Within revPBE0, rhombohedral Mg3Cd4Se2Te5 [R3m] is found to have a calculated band gap of 2.17 eV.

trigonal WZr2S2Se4 [P3m1] was studied in HSE06, where its calculated band gap equals 0.00 eV.

Within HSE06, Zr8Pt2AgAu [I4/mmm] (-2.4% biaxial strain in the (100) plane) is found to have a calculated band gap of 0.00 eV.

orthorhombic AlRhRuMo5 [Pmm2] was studied in HSE06, where its calculated band gap equals 0.00 eV.

Within TASK, GaAlN2 [Pmmn] (-1% biaxial strain in the (100) plane) is found to have a calculated band gap of 3.93 eV.

Within HSE06, orthorhombic GaAuNi2 [Cmmm] is found to have a calculated band gap of 0.00 eV.

Within SCAN0, orthorhombic Zn3MgO4 [Pmmm] is found to have a calculated band gap of 4.23 eV. Experiment gives Zn3MgO4 (alloy, P63mc) a band gap of 3.83 eV (film, optical absorption).

B1 BaTe (-1.5% biaxial strain in the (110) plane) was studied in HSE06@PBE, where its calculated band gap equals 2.08 eV.

Within mTASK, orthorhombic SnGeO4 [Cmmm] is found to have a calculated band gap of 2.67 eV.

rhombohedral GaYSc2N4 [R3m] was studied in HSE06, where its calculated band gap equals 1.50 eV.

Within HSE06, MgTiO3 [C2/m] (on the lattice of MgSiO3) is found to have a calculated band gap of 5.42 eV. As measured, unstrained MgTiO3 (R-3) has a band gap of 3.7 eV (298 K).

Within MS-B86bl, tetragonal HgLiFrS2 [I-4m2] (+1.5% shear strain between [110] and [001]) is found to have a calculated band gap of 1.40 eV.